In2S3 (R-3), (11-20) surface, 9.7 Å film by PBE+D3 (remark: doubtful: it includes the strain energy of another functional's geometry) -> surface energy 0.49 J/m2
In3GaAs2Sb2 (Cm, monoclinic) by PBE -> volume 31.2 Å³/atom
zinc-blende GaP (F-43m), (110) surface, 13.5 Å film by PBE0@PBE -> calculated band gap 2.24 eV; vs observed: bulk GaP (F-43m): band gap 2.26 eV (300 K)
boron nitride (F-43m, cubic), neutral interstitial boron, 32-atom simulation cell, B-rich chemical potentials by PBE -> formation energy 11.20 eV